DFT results

- monoclinic BaN2 (barium pernitride) (space group C2/c), uniaxial strain ε = -1.2% along [100]: r²SCAN lattice parameter along the a axis 7.079 angstrom, cell parameter along the b axis 4.427 angstrom, c lattice constant 7.293 angstrom, density 4.973 g cm⁻³, average nearest-neighbor distance 1.694 angstrom, distance from barium to the closest atom in its first coordination shell 2.646 angstrom [measured: BaN2 (C2/c): a = 7.161, b = 4.378, c = 7.219 Å (298 K, powder X-ray diffraction, on the paper's own axes)]
- trigonal Ca3Zn6As3BiP2 (space group P31m), uniaxial strain ε = -1.6% along [11-20]: GGA-PBE lattice parameter along the a axis 7.290 angstrom, c lattice constant 7.111 angstrom, density 5.169 g cm⁻³, average nearest-neighbor distance 2.585 angstrom, distance from zinc to the closest atom in its first coordination shell 2.422 angstrom, d_max from Zn to its first coordination shell 2.936 angstrom